DFT results

C12H12S4 (C2/m), at 4.5 GPa / HSE06+D3 / theoretical band gap: 2.70 eV
S (P3221, #154), at p = 0.5 GPa / r²SCAN0 / theoretical band gap: 4.13 eV; vs measured: S (Fddd) at ambient pressure: band gap 2.65 eV (298 K)
Bi1 Ca2 Nb1 O6 (C2/m, #12) / DD-RSH-CAM / theoretical band gap: 3.51 eV
Hf2 Se6 Ta1 (C2/m, #12) / rVV10 / theoretical band gap: 0.00 eV
F6 Sb1 Tl1 (R-3, #148) / HSEsol / theoretical band gap: 5.29 eV
Se2 Ti1 (P63mc, #186), at p = 2 GPa / rev-vdW-DF2 / theoretical band gap: 0.00 eV; vs measured: Se2 Ti1 (1T, normal state (1x1x1), P-3m1) at ambient pressure: band gap 0.08 eV (300 K, ARPES)
Cu5 Ir3 Ti8 (P4mm, #99), cell parameters taken from Ti8Co3Cu5 / PBEsol / theoretical band gap: 0.00 eV
HfMnRhFe (P4222) / PBEsol / theoretical band gap: 0.00 eV